First-principles data

Compound  Symmetry  System  Functional  Result  experimental value
Al3InP2As2  Pmm2  -  RS-DDH  calculated smallest direct gap 2.063 eV  -
Pt2SSe  P-4m2  -2% uniaxial strain along [110]  WC  calculated smallest direct gap 0.150 eV  -
rock-salt NaCl  Fm-3m  -  DFT (PBEsol)  calculated smallest direct gap 4.995 eV  band gap 8.7 eV (single crystal, direct)
Ga2S2Se  Cc  -3% biaxial strain in the (001) plane  HSE06 hybrid DFT  calculated smallest direct gap 2.768 eV; energy relative to the unstrained cell 9.026 meV/atom; mean in-plane stress, positive in tension -2.258 GPa  -
In4AsPSb2  Cm  +3.6% shear strain between [010] and [100]  HSE06 hybrid DFT  calculated smallest direct gap 0.278 eV; energy relative to the unstrained cell 2.783 meV/atom; shear stress 0.818 GPa  -
cubic AlP  -  -1% biaxial strain in the (110) plane  OFR2  calculated smallest direct gap 3.484 eV  unstrained AlP (F-43m): smallest direct gap 3.6 eV (298 K, at zone centre)
Ga2Se2Te  I41md  +3% biaxial strain in the (100) plane  B1WC  calculated smallest direct gap 2.305 eV  -
ZnPb3O4  Pmm2  -  r2SCAN0+SOC  calculated smallest direct gap 4.060 eV  -
Al5InP6  C222  -  DD-RSH-CAM  calculated smallest direct gap 2.544 eV  -
wolframite-type TaGaO4  P2/c  -1% uniaxial strain along [100]  HSE06 hybrid DFT  calculated smallest direct gap 5.388 eV  -
Zn2BeSe3  Imm2  on the lattice of BeZn2S3  HSE06 hybrid DFT  calculated smallest direct gap 3.497 eV  -
BiKSe2  R3m  at 6 GPa  HSE06 hybrid DFT  calculated smallest direct gap 2.064 eV  BiKSe2 (alloy, Fm-3m) at ambient pressure: band gap 0.84 eV (diffuse reflectance)